DFT results

Experimentally, TaNaO3 (Pnma) has a volume of 11.74 Å³/atom (diffraction). Calculations on TaNaO3 (space group R-3) with r²SCAN yield a volume per atom of 12.8 Å3/atom. With r²SCAN, we obtain for MoSi2-type CuHf2 (space group I4/mmm) a DOS near EF (about ±0.2 eV) of 0.456 states/eV per atom and a mean Fermi speed of 4.096 10⁵ m/s.